| Compound | Symmetry | measured | Theory | Calculated band gap [eV] |
|---|---|---|---|---|
| Ni₁₁OsP₄ | P1 | - | r2SCAN | 0.00 |
| W₁₂Po₂Se₁₁S₁₁ | Cm | - | HSE06 | 1.02 |
| AlNbMoO6 | Cmmm | - | HSE06 | 1.39 |
| ZnIn2S4 | P21/m | ZnIn2S4 (phase not stated): band gap = 2.59 eV | HSE06 | 2.49 |
| TiFeNi4Al2 | P4/mmm | - | r2SCAN | 0.00 |
| Bi2ThHfO7 | Cmcm | - | PBEsol | 2.20 |
| Bi₂W₄SeS₇Cl₆ | P3 | - | HSE06 | 1.88 |
| (H₃O)₂(NO₂)(NO₃)₃ | P2₁ | - | HSE06 | 4.88 |
| Ba₃ScHfZrO₈F | P4mm | - | HSE06 | 4.33 |
| fergusonite lanthanum niobate | - | band gap = 4.35 eV (monoclinic fergusonite, powder, UV-vis diffuse reflectance) | HSE06 | 5.34 |
| Bi₂Mg₇NiO₁₁ | Aem2 | - | r2SCAN+U | 1.66 |
| Rh2O3 | R-3c | optical gap = 1.22 eV (corundum, 298 K, indirect, reflectance) | r2SCAN | 0.98 |